Rb₅AuSe₃ (P6̄2m, #189) / DFT (PBE) (remark: doubtful) / m_h* (harmonic average over directions) 2.552 mₑ
La₂ScAlO₆ (Pm, #6) / WC (remark: doubtful) / m_h* (harmonic average over directions) 1.727 mₑ
CdZnSi₂O₆ (R3, #146) / DFT (PBEsol) (remark: doubtful) / m_h* (harmonic average over directions) 2.078 mₑ
CsSnClIBr (P4/mmm), +2.4% uniaxial strain along [100], other dimensions held / DFT (PBEsol) (remark: doubtful: the gap is so narrow that the bands may be inverted) / m_h* (harmonic average over directions) 0.038 mₑ
In5P2As3 (Imm2) / DFT (r2SCAN) / m_h* (harmonic average over directions) 0.081 mₑ
Sc₃YB₂N₆ (Cm, #8) / DFT (PBEsol) / m_h* (harmonic average over directions) 1.499 mₑ
Sc₄InAlN₆ (Cm, #8), +5.4% shear strain between [100] and [010] / DFT (PBEsol) / m_h* (harmonic average over directions) 0.632 mₑ / strain energy E_s 11.25 meV/atom / shear stress σ_s 6.081 GPa
SnPtSSe₃, 2D sheet / DFT (PBE) / m_h* (harmonic average over directions) 0.433 mₑ
GeSe (Pnma), on the lattice of GeS / rSCAN (remark: doubtful: the gap is so narrow that the bands may be inverted) / m_h* (harmonic average over directions) 0.227 mₑ
Ba₃Sn₂O₇ (I4/mmm, #139) / DFT (PBEsol) (remark: doubtful) / m_h* (harmonic average over directions) 2.091 mₑ
La₂I₃Br₃ (P6̄, #174) / DFT (PBEsol) / m_h* (harmonic average over directions) 0.677 mₑ
ScInAlN₃ (Cm, #8), Cm order with 29% unlike pairs / DFT-LDA / m_h* (harmonic average over directions) 0.619 mₑ / ΔE vs. Cc order -2.965 meV/atom
Al₃PAs₂ (Cm, #8) / DFT (PBEsol) / m_h* (harmonic average over directions) 0.267 mₑ / ΔE vs. Imm2 order 1.763 meV/atom
LiAuS₂ (P1, #1) / DFT (PBE) (remark: doubtful) / m_h* (harmonic average over directions) 1.440 mₑ
orthorhombic GeS / rVV10 (remark: doubtful) / m_h* (harmonic average over directions) 0.511 mₑ [expt.: hole mass 2.44 m_e (orthorhombic layered, along c, 77 K, ARPES)]
WMoTe₄ (Pmmn, #59) / DFT (PBE) (remark: doubtful) / m_h* (harmonic average over directions) 1.429 mₑ